- SbSI (antimony sulfide iodide) [P21/m]: PBE+D3(BJ) energy of formation -0.51 eV/atom; vs lab value: SbSI (phase not stated): formation enthalpy -25.4 kcal/mol (vapour pressure measurement)
- monoclinic trinickel tetraselenide, biaxial ε_∥ = +4.5%, (010) plane: BLYP density of states within about 0.2 eV of the Fermi level 0.777 states/eV per atom, energy relative to the unstrained cell 20.30 meV/atom, mean in-plane stress, positive in tension 3.166 GPa
- rock-salt AgF [Fm-3m]: GGA-PBEsol mean Fermi velocity 2.145 10⁵ m/s
- InGaO3 [R3c], [0001] axis strained uniaxially by +1.5%: r2SCAN meta-GGA mean electron mass 0.21 m_e
- ZrFe4Al8 [I4/mmm], AFM, alternating (110) planes: GGA-PBEsol density of states within about 0.4 eV of the Fermi level 0.546 states/eV per atom, largest spin moment on one atom 1.260 μB, energy relative to the ferromagnetic start 3.80 meV per Fe atom
- MnFeCo3Pt3 [P4mm]: GGA-PBE net moment 1.40 μB/atom
- PdNiGeSi [Pm], +5.4% shear strain between [100] and [010]: DFT-LDA density of states within about 0.2 eV of the Fermi level 0.265 states/eV per atom, energy relative to the unstrained cell 12.55 meV/atom, shear stress 5.479 GPa
- PbMgZnN2 [P2/c]: MACE-MPA-0 (machine-learned potential) lowest optical phonon at the zone centre (negative if imaginary) -129.8 cm⁻¹
- In2Te3 (diindium tritelluride), atomically thin sheet: r2SCAN+D3(BJ) density of states within about 0.2 eV of the Fermi level 0.300 states/eV per atom
- Cd3Zn2S4Se [R3m]: PET-OMat-S (machine-learned potential) (remark: without LO-TO splitting) top optical phonon 306 cm-1
- GaAl3O6 [Pm]: rSCAN computed band gap 3.81 eV; vs lab value: GaAl3O6 (alloy, R-3c): band gap 7.88 eV (film, XPS energy-loss onset)
- MgSn3O4 [Cm]: PBE+D3(BJ) energy of formation -1.46 eV/atom
- Al5P4As [I-4m2]: GGA-PBE (remark: doubtful) mean electron mass 0.35 m_e
- cubic barium tin oxide [Pm-3m], Pmmm prior to relaxation: MACE-MPA-0+D3(BJ) (machine-learned potential) volume 14.4 Å³/atom; vs lab value: volume 13.87 Å³/atom (diffraction)
- half-Heusler yttrium platinum bismuth: DFT-LDA longitudinal speed of sound in a polycrystal 3.883 km/s, transverse speed of sound in a polycrystal 2.059 km/s, elastic Debye temperature 237.2 K; vs lab value: Debye temperature 222 K (single crystal, calorimetric, relaxation calorimetry)
- NbSe2 (niobium(IV) selenide), atomically thin sheet: DFT-LDA lowest optical phonon at the zone centre (negative if imaginary) 131.7 cm⁻¹